According to RPBE, Ti₂O₃F₂ [Cmmm] (compare: mixture) has a volume in RPBE of 13.39 Å³ per atom and a formation energy in RPBE of -3.033 eV per atom. At the self-consistent phonons (a learned potential corrected by PBEsol, on DFT's structure as the potential relaxed it when warm) level, Rb2ScGaCl6 [Fm-3m] (temperature: 300) shows a lowest static frequency in the superlattice at 300 K by SCPH in a potential corrected to PBEsol of -26 cm⁻¹, a static frequency of the softest mode that doubles the cell at 300 K by SCPH in a potential corrected to PBEsol of -26 cm⁻¹, a static frequency of the lowest optical mode at Γ at 300 K by SCPH in a potential corrected to PBEsol of -26 cm⁻¹, an anharmonicity σ at 300 K by SCPH in a potential corrected to PBEsol of 0.50 and a volume at 300 K by SCPH in a potential corrected to PBEsol of 30.09 Å³ per atom. According to DFT-r2SCAN, WON [P2₁/c] has a shear modulus of 133 GPa and a Young's modulus of 351 GPa. According to DFT-r2SCAN, Mn9O8Cl2 [P-4m2] has a calculated least direct gap of 0.57 eV. At the r2SCAN+rVV10 level, Pb2PtI6 [P21/c] shows an energy above competing phases of 34 meV/atom. According to DFT-PBE, BeAlB [F-43m] has a formation energy of -0.05 eV per atom. According to DFT-PBE, NaBa [Cmcm] has a volume of 52.4 Å³ per atom. At the DFT-r2SCAN level, CoPt2Cu [P4/mmm] shows a volume of 13.5 Å³ per atom. At the DFT-r2SCAN level, lithium calcium borate (LiCaBO₃) [P-1] shows a formation energy of -2.86 eV per atom. At the DFT-r2SCAN level, UCuPO [P4/nmm] shows a largest atomic moment of 1.73 μB, a magnetisation of 0.00 T, a size of the spin polarisation at Fermi level of 0.0 % and a lead of parallel spins over the best other order of -186.8 meV per magnetic atom. When UCuPO (P4/nmm) is measured, the ordered moment is 2.42 μB (for U, 2 K, neutron powder diffraction). At the DFT-r2SCAN level, Rb2O [P4/nmm] shows a volume of 24.9 Å³ per atom. Experimentally, Rb2O (Fm-3m) has a volume of 25.52 Å³/atom (diffraction). At the DFT-PBE level, yttrium oxide bromide (YOBr) [P4/nmm] shows a volume of 23.3 Å³ per atom. At the r2SCAN+U level, CuFe₂F₈ [C2/m] shows a density of 3.82 g/cm³ and an energy above competing phases of 68 meV/atom. According to DFT-HSE06, PdSeCl [P-1] has a calculated least direct gap of 1.47 eV. According to r2SCAN+U, V2TcO7 [Cmmm] has a largest atomic moment of 0.94 μB, a magnetisation of 0.00 T and a lead of parallel spins over the best other order of -114 meV per magnetic atom. At the DFT-r2SCAN level, YCd₃ [Cmcm] shows a density of 7.58 g/cm³, an energy above competing phases of -23 meV/atom, a cohesive energy of 2.16 eV/atom and a states at Fermi level of 0.44 per eV per atom.